Computed values

Within SevenNet-0 (machine-learned potential), ordered Zr0.25Ti0.75O2 (#115) is found to have a volume per atom of 13 Å^3/atom. ordered PbS0.5Se0.5 (#123) (uniaxial strain ε = +1% along [001]) was studied in BLYP, where its theoretical minimum direct band gap equals 0.630 eV. When unstrained PbS0.5Se0.5 (alloy, Fm-3m) is measured, the band gap is 0.33 eV (300 K). Within SCAN, ordered Sn0.5Ge0.5O2 (#13) ((001)-plane biaxial strain: -2%) (remark: doubtful) is found to have a directionally averaged hole effective mass (harmonic mean) of 2.086 m_0. ordered Hf0.25Ti0.75Si0.5Ge0.5 (#6) (uniaxial strain ε = +2% along [100]) was studied in DFT (PBE), where its electronic density of states near the Fermi level (within about 0.2 eV) equals 0.302 states/eV per atom, its energy difference ΔE with respect to the unstrained lattice equals 4.662 meV per atom and its applied uniaxial stress (σ > 0 for tension) equals 4.507 GPa. TaTiSi (P3212) was studied in DFT (PBEsol), where its electronic density of states near the Fermi level (within about 0.2 eV) equals 0.847 states/eV per atom. Cu2HfO4Zn (#164) was studied in DFT (PBEsol), where its mass density equals 7.275 g/cm³, its average nearest-neighbor distance equals 1.876 Å, its a equals 3.167 Å, its cell parameter along the c axis equals 11.43 Å and its ⟨d⟩ from the Hf site to its 6 NNs equals 2.109 Å. Within DFT (PBE), LaPdRuSn2 (I-4m2) (+1.6% uniaxial strain along [001], other dimensions held) is found to have an electronic density of states near the Fermi level (within about 0.2 eV) of 0.710 states/eV per atom, an energy difference ΔE with respect to the unstrained lattice of 1.779 meV per atom and an applied uniaxial stress (σ > 0 for tension) of 1.987 GPa. Within HSE06 hybrid DFT, vacancy-ordered double perovskite rubidium hexachlorostannate (uniaxial strain ε = -3% along [110]) is found to have a theoretical bandgap of 3.7 eV. Experiment gives unstrained Rb2SnCl6 (Fm-3m) an optical gap of 4.42 eV (powder, diffuse reflectance). diantimony trioxide (#227) ((001)-plane biaxial strain: -0.5%) was studied in DFT-LDA (remark: doubtful), where its directionally averaged hole effective mass (harmonic mean) equals 1.722 m_0. Within DFT-LDA, IrPd3 (P-6m2) is found to have an a of 2.709 Å, a cell parameter along the c axis of 17.80 Å, a mass density of 15.02 g/cm³, an average nearest-neighbor distance of 2.701 Å, a shortest Pd nearest-neighbour distance of 2.693 Å and a longest Pd–neighbour distance in the first coordination sphere of 2.739 Å. O4VW (#14) was studied in DFT (PBE), where its ΔEf equals -2.1 eV per atom. hexagonal chromium disilicide (at a pressure of 4.5 GPa) was studied in DFT (PBE), where its relative change in volume ΔV/V0 equals -2.163 %.